Calculated properties

InO₆Sr₂Ta (space group Fm3̄m) was studied in PET-OMAD-S (machine-learned potential), where its volume per atom equals 14 Å^3/atom. Experimentally, it has a volume of 13.84 Å³/atom (diffraction).
orthorhombic PtSi (space group Pnma) was studied in PBE, where its density of electronic states g(E) within roughly 0.2 eV on either side of the Fermi level equals 0.235 states/eV per atom.
rhombohedral BiFeO₃ ((0001)-plane biaxial strain: +1.5%) was studied in r2SCAN, where its m_e* equals 3.20 m0.
Within CHGNet 0.3.0 (machine-learned potential), 8H-CSi (space group P6₃mc) is found to have a volume per atom of 10 Å^3/atom. Experimentally, it has a volume of 10.34 Å³/atom (8-layer polytype, diffraction).
Within PBE+D3(BJ), MoS₂Te₂W (space group P6̄m2) is found to have an a-axis lattice constant of 3.308 Å, a cell parameter along the c axis of 12.98 Å, a density of 8.087 g/cm³ and an average nearest-neighbor distance ⟨d_NN⟩ of 2.567 Å.
IrCu2 (space group P-3m1) (-1.5% biaxial strain in the (0001) plane) was studied in PBE, where its lowest optical phonon frequency at Γ (imaginary shown as negative) equals 84.28 cm-1.
Within PBE+D3(BJ), Ga₂SeTe (space group R3m) is found to have a theoretical minimum direct energy gap of 0.309 eV. Experiment gives GaTe0.5Se0.5 (alloy, monoclinic, C2/m) a band gap of 1.8 eV (nanostructure, photoluminescence).
Ge₄PbSe₃Te₂ (space group R3m) (under biaxial strain of +2.4% in the (0001) plane, other dimensions fixed) was studied in PBEsol, where its m_e* equals 0.30 m0.